Calculated properties

Crystal	Symmetry	System	Theory	Volume [Å³/atom]	experimental value
PdTaNbS4Se2	Cm	-	SCAN+rVV10	20.3	-
litharge (PbO)	-	-0.8% [100] uniaxial strain	DFT-LDA	19.0	unstrained PbO (P4/nmm): volume 19.83 Å³/atom (295 K, diffraction)
Fe₂CoPd₃	P2/m	-	r²SCAN	13.6	-
Rh3Sn	P63/mmc	-	rSCAN	15.1	-
In₃Al₃P₅Sb	P3m1	-	MS-B86bl	24.7	-
CCl₂F₂	Fdd2	under 3 GPa	rVV10	16.1	-
CuCd2InSe4	Cm	-1% biaxial strain in the (010) plane	r²SCAN	26.4	-
B2 RuAl	-	-	CHGNet 0.3.0 (machine-learned potential)	13.5	volume 13.39 Å³/atom (diffraction)
Zr₂SSeTe₂	P3m1	-	HSE06+D3(BJ)	25.3	-
HfRhAu₂	P4/mmm	-	HISS	16.8	-
CaYSi₂	Amm2	-	BEEF-vdW	22.4	-
AgCu₂GaS₄	I4̄2m	-	PBEsol+D3(BJ)	18.2	-